[Boltzmann equation in r²SCAN] GaGd3O6 (Cmc2_1, No. 36) (remark: without scattering by spins): ratio of maximum to minimum directional lattice thermal conductivity at 300 K from the Boltzmann transport equation with the r2SCAN functional = 1.52, lowest principal lattice thermal conductivity at 300 K from the phonon Boltzmann equation with r2SCAN force constants = 4.05 W m⁻¹ K⁻¹, r²SCAN-calculated mean κph at 300 K = 5.01 W m⁻¹ K⁻¹; vs expt.: thermal conductivity 3.2 W/(m K) (polycrystal, 98% dense, 295 K, laser flash)